Calculations on the (001) surface of Sc3Se in Cmcm (12.7 Å film) with r2SCAN meta-GGA yield a work function of 3.16 eV.
Calculations on the CdHg2STe2 (100) surface in Imm2 (11.2 Å film) with rSCAN (remark: doubtful: it includes the strain energy of another functional's geometry) yield a surface energy of 0.20 J/m².
Calculations on Hf2ZrCoCu2Al3 in Amm2 with DFT (PBEsol) yield a lowest optical phonon at the zone centre (negative if imaginary) of 108.1 cm⁻¹.
With DFT (PBEsol), we obtain for a neutral Sb vacancy (6-fold site) in MnSb4Se7 in C2/m (36-atom cell) (remark: not the ground state; doubtful: the moment doesn't fit the electron count, so bands are partly filled on this k-mesh) a net spin moment of the cell of 12.28 μB and a largest spin moment on one atom of 3.786 μB.
Calculations on V_Ca^{×} in CaMg2Au2 in P4/mmm (30-atom cell) with optPBE-vdW yield a density of states within about 0.4 eV of the Fermi level of 0.442 states/eV per atom.
Calculations on Li_i^{×} in Sr2InTaO6 in C2/m (30-atom cell) with r2SCAN meta-GGA yield a largest shift of a host atom of 0.634 Å.
Calculations on S_Te in FrKAg2Te2 in P-3m1 (1 in 8) with r2SCAN meta-GGA yield a lattice constant a of 4.774 Å, a lattice constant c of 10.48 Å, a mean distance from the doped site to its 3 nearest neighbours of 2.562 Å and a change in volume per atom of -2.573 %.
Calculations on wakefieldite (yttrium vanadate) with DFT (PBEsol) yield a volume of 13.1 Å³ per atom. In experiments on it, the volume is 13.28 Å³/atom (diffraction).